Formula & Symmetry & Case & measured & Theory & Calculated electronic band gap [eV] \\
\hline
2H-tungsten diselenide & - & biaxially strained by -2.25% in the (0001) plane, cell otherwise fixed & unstrained WSe2 (2H, P63/mmc): band gap 1.2 eV & DFT (LDA) & 0.8 \\
Ba$_{2}$HgO$_{3}$ & C2/c, No. 15 & - & - & PBE0@PBE & 3.3 \\
TiTaO$_{4}$ & P-4m2, No. 115 & at p = 16 GPa & - & DFT-PBEsol & 0.0 \\
Cu3Fe3SSe5 & P3m1 & +1% biaxial strain in the (0001) plane & - & rev-vdW-DF2 & 0.0 \\
CoSb3 & Im-3 & - & band gap 0.04 eV (from Shubnikov-de Haas data, p-type) & WC & 0.2 \\
Ti$_{3}$Nb$_{2}$Ru$_{5}$ & P2/m, No. 10 & uniaxial strain ε = +0.8% along [100] & - & SCAN & 0.0 \\
antifluorite Na2Se & Fm-3m & - & - & GW (G0W0 from PBE) & 3.5 \\
BiNiO$_6$V & Cc, No. 9 & - & - & DFT-HSE06 & 1.2 \\
ScGaAl2O6 & Cm & - & - & RPBE & 3.7 \\
SrPtZn & Ima2, No. 46 & (001) in-plane biaxial strain of +1.6% & - & DFT-PBE & 0.0 \\
GeSiC$_{2}$ & P-3m1, No. 164 & - & - & DFT (LDA) & 0.9 \\
Ga$_{2}$Al$_{2}$SnO$_{8}$ & C2/m, No. 12 & - & - & DFT-HSE06 & 4.8 \\
Sb4S3Te3 & C2/m & +2% biaxial strain in the (001) plane, other dimensions held & - & DFT (LDA) & 0.0 \\
39R-silicon carbide & - & uniaxial strain ε = +2.25% along [0001] & unstrained SiC (phase not stated): band gap 3.2 eV & r2SCAN+rVV10 & 2.1 \\
orthorhombic platinum monogermanide & - & (001) in-plane biaxial strain of +2.25% & unstrained PtGe (Pnma): band gap 0 eV (a metal, no gap) & DFT-PBEsol & 0.0 \\
HfTi3O8 & C222 & +3% biaxial strain in the (010) plane & - & DFT-PBEsol & 2.0 \\
IrCu$_{2}$Al & Cmmm, No. 65 & - & - & DFT-PBE & 0.0 \\
wurtzite zinc telluride & - & - & ZnTe (P63mc): band gap 2.3 eV (nanostructure, micro-photoluminescence of single nanowires at room temperature) & PW91 & 1.4 \\
cobalt disulfide & Pa-3, No. 205 & at p = 3 GPa & CoS2 (Pa-3) at ambient pressure: band gap 0 eV (a metal, no gap) & DFT-HSE06 & 0.0 \\
MgSn$_{5}$O$_{6}$ & Pm, No. 6 & - & - & GW (G0W0 from PBE) & 1.6 \\
GaAl$_{2}$P$_{3}$ & P3m1, No. 156 & (11-20) in-plane biaxial strain of -1.5% & - & HSE06@PBE & 2.0 \\
Br$_3$Mg$_2$PPb & P4/mmm, No. 123 & - & - & DFT (LDA) & 0.0 \\
SnSi2C3 & I-4m2 & - & - & SCAN & 1.4 \\
HfZrSnSe$_{6}$ & - & 2D form, same cell size and shape as HfZrTiSe$_{6}$ & - & DFT-HSE06 & 0.7 \\